DFT results

r²SCAN+U gives Ni(NO3)2 in R-3 a bulk modulus of 51 GPa.
r²SCAN+rVV10 gives TaNi2Te2 in #62 a volume of 20 Å³/atom. In experiments on TaNi2Te2 (Pnma), the volume is 19.68 Å³/atom (diffraction).